First-principles data

r2SCAN run on L21 Ru2NbAl (remark: it has a gap in HSE06, so may be no metal) finished: lattice constant a = 6.1545 Å [observed: a = 6.135 Å (diffraction)]
HSE06 run on diamond cubic Si (Fd-3m, No. 227), Sn_Si-Si_i pair, net spin 1 μB at charge +1 and 0 μB at charge 0, in a metastable form at charge +1 (remark: one charge is never the lowest (negative U); it has rearranged away from the named sites; the pair isn't bound at some charges; one vibration describes it poorly; such values missed their lab check) finished: Huang Rhys factor (charge +1, from the geometry of charge 0) = 18, effective phonon energy (charge +1, along the +1/0 configuration coordinate) = 31 meV, Huang Rhys factor (charge 0, from the geometry of charge +1) = 11, effective phonon energy (charge 0, along the +1/0 configuration coordinate) = 21 meV, emission width at 0 K (hole capture at charge 0) = 0.08 eV
r²SCAN-D4//ωB97X-D3(BJ) run on gas-phase dissociative electron attachment e⁻ + LiCp → Li + Cp⁻ (remark: not checked against measurements) finished: thermochemical threshold energy at 0 K = 1.78 eV
r²SCAN+rVV10 run on a-Si3N4 with 4.3 NH2/nm² and 4.3 NH/nm², reaction [C2H3O2]* + HfCp(OMe)3 → OMe* + [C2H3O2]Hf(C5H5)(OMe)2 (HfCp(OMe)3 = (cyclopentadienyl)trimethoxohafnium) at a full inhibitor layer of acetic acid (bound by AcOH + NH2* → C2H3O2* + NH3; 4.3 per nm²), less one molecule per cell,, 1.16 nm² cell (remark: not checked against measurements; its edge-sharing tetrahedra may be unusually reactive; one patch of a glass that a learned potential made; the slab has a lower form) finished: transition-state energy (relative to the separated reactants) = 0.58 eV, activation barrier (from the adsorbed state) = 1.59 eV, reaction energy (from the separated reactants to the adsorbed products) = -1.15 eV, reaction energy (from the separated reactants to the separated products) = -0.35 eV
r²SCAN+rVV10 run on α-cristobalite SiO2(101) with 4.9 single silanols per nm², reaction O-SiMe2(NMe2)* + iPrOH → O-SiMe2(OiPr)* + HNMe2 (co-reactant's ligand exchange; following O-H* + SiMe2(NMe2)2 → O-SiMe2(NMe2)* + HNMe2; the grafted Si is bonded to one O of the surface), 1.63 nm² cell (remark: this method missed its lab check on barriers; a higher saddle may lie on the way) finished: activation barrier (from the adsorbed state) = 1.39 eV, transition-state energy (relative to the separated reactants) = 0.45 eV, reverse barrier (from the adsorbed products) = 1.26 eV
B3LYP-D4/C-PCM run on fifth intermediate in the aqueous cleavage of the Si-N bond of Si(NH2)2F-NHSiH3 (a cluster model of silicon nitride) by water, 4 further explicit waters, in pure water, associative path; at this point: adduct finished: Si-N distance (bond to the leaving group) = 2.030 Å, Si-O distance (new bond) = 1.594 Å, angle between the new bond and the bond to the leaving group = 91 degrees
a mean-field microkinetic model on r²SCAN+rVV10//rev-vdW-DF2 (worse than guessing on published processes) run on three-step thermal ALD of CoAl with Co(CO)3(NO), Al(CH3)3 and H2 pulses, in that order, on CoAl(110) with mixed Al–Co termination, doses: 10 Pa for 2 s then 100 Pa for 10 s then 100 Pa for 10 s, with 5 s purges (remark: this model missed its lab check; growth from the precursor alone may be false; the model has no sink for the precursor's carbon, so any that stays limits growth; saturation is unsure, as dense layers rebuild the surface; the slab's lower magnetic state isn't used; self-limited growth, with solid AlN favoured) finished: net Al growth per cycle (300 °C) = 1.7 atoms/nm², net Co growth per cycle (300 °C) = 2.1 atoms/nm²
r²SCAN-D4//ωB97X-D3(BJ) run on the gas-phase dissociative electron attachment e⁻ + GeH2I2 → GeH2I⁻ + I (remark: not checked against measurements) finished: thermochemical threshold energy at 0 K = 0.21 eV
LDA on r²SCAN+rVV10 geometries run on the 180° domain wall on (21-30) in wurtzite ZnSe, an IDB* with a kink every 2½ cells, whose step moves those kinks (remark: not checked against measurements) finished: wall energy = 177.4 mJ/m², barrier for the whole wall to move one step = 90.9 mJ/m²
detailed balance with unit sticking on RPBE//rev-vdW-DF2 run on CH3CHCH2/Rh(211) adsorption system (remark: the same calculation in rev-vdW-DF2 missed its lab check on binding energies) finished: log10 of the desorption rate constant in s⁻¹ (200 °C) = 9.4, log10 of the desorption rate constant in s⁻¹ (300 °C) = 10.7, log10 of the desorption rate constant in s⁻¹ (400 °C) = 11.6
ωB97X-D3(BJ) run on vapor-phase ligand metathesis of TaI5 with Zn(C2H5)2 giving Ta(C2H5)I4 and Zn(C2H5)I finished: Ta-I distance (reacting bond in the first reactant) = 2.61 Å, Ta-I Mayer bond order (reacting bond in the first reactant) = 1.26, Hirshfeld charge on the Ta in the first reactant = 0.34 e, Zn-C distance (reacting bond in the second reactant) = 1.96 Å, Zn-C Mayer bond order (reacting bond in the second reactant) = 0.97, Hirshfeld charge on the Zn in the second reactant = 0.48 e
PBEsol on HSE06 geometries run on α-GaN, N_Ga center, charge +3, spin 1/2, about Cs symmetry finished: net spin on all the Ga atoms = 0.01 electrons, net spin on all the N atoms = 0.99 electrons